Measurements on unstrained BN (hexagonal, AA' stacking, P63/mmc) find a highest zone-centre phonon of 1367 cm⁻¹ (infrared spectroscopy). According to PBEsol, w-BN (space group P63mc) (+3% uniaxial strain along [11-20]) (remark: without LO-TO splitting) has a maximum zone-center phonon frequency (no LO-TO splitting) of 1104 1/cm.

At the GFN1-xTB (tight binding) level, SiGe₅ (space group #119) (at 1.5 GPa) (remark: without LO-TO splitting) shows a maximum zone-center phonon frequency (no LO-TO splitting) of 328 1/cm.

At the MACE-MPA-0 (machine-learned potential) level, MnPtAgAl (space group #216) (remark: without LO-TO splitting) shows a maximum zone-center phonon frequency (no LO-TO splitting) of 239 1/cm.

According to PBEsol, Mg2Pb (space group Fm-3m) (on the lattice of Mg2Sn) (remark: without LO-TO splitting) has a maximum zone-center phonon frequency (no LO-TO splitting) of 218 1/cm.

According to vdW-DF-C09, orthorhombic calcium dichloride (space group #58) (remark: without LO-TO splitting) has a maximum zone-center phonon frequency (no LO-TO splitting) of 250 1/cm.

At the PBE level, TaVO₅ (space group #31) (+1.6% biaxial strain in the (010) plane, other dimensions held) (remark: without LO-TO splitting) shows a maximum zone-center phonon frequency (no LO-TO splitting) of 929 1/cm.

According to PBE, NaCl-type scandium monosulphide (remark: without LO-TO splitting) has a maximum zone-center phonon frequency (no LO-TO splitting) of 304 1/cm.

At the PBEsol level, ordered Sc₀.₅Al₀.₅N (space group #156) (-2.4% uniaxial strain along [11-20]) (remark: without LO-TO splitting) shows a maximum zone-center phonon frequency (no LO-TO splitting) of 673 1/cm.

At the MACE-MPA-0 (machine-learned potential) level, PtPd₂NiGe₂ (space group #115) (remark: without LO-TO splitting) shows a maximum zone-center phonon frequency (no LO-TO splitting) of 253 1/cm.

At the r²SCAN level, C15 Be₂Ta (at 6 GPa) (remark: without LO-TO splitting) shows a maximum zone-center phonon frequency (no LO-TO splitting) of 684 1/cm.

At the PET-OMAD-S (machine-learned potential) level, ordered Ge₀.₇₅Si₀.₂₅ (space group #187) (remark: without LO-TO splitting) shows a maximum zone-center phonon frequency (no LO-TO splitting) of 387 1/cm.

In the lab, C (diamond, Fd-3m) shows a highest zone-centre phonon of 1332 cm⁻¹ (single crystal, Raman). At the r²SCAN+rVV10 level, carbon (space group #166) (remark: without LO-TO splitting) shows a maximum zone-center phonon frequency (no LO-TO splitting) of 1613 1/cm.

At the r²SCAN level, CuAl (space group Pm-3m) (remark: without LO-TO splitting) shows a maximum zone-center phonon frequency (no LO-TO splitting) of 264 1/cm.

According to PET-OMat-S (machine-learned potential), TlGaSSe (space group #123) (remark: without LO-TO splitting) has a maximum zone-center phonon frequency (no LO-TO splitting) of 180 1/cm.

According to PBE, Hg2SSe (space group P-4m2) (+1% biaxial strain in the (001) plane) (remark: without LO-TO splitting) has a maximum zone-center phonon frequency (no LO-TO splitting) of 206 1/cm.

At the PBEsol level, HfWO₅ (space group #31) (remark: without LO-TO splitting) shows a maximum zone-center phonon frequency (no LO-TO splitting) of 972 1/cm.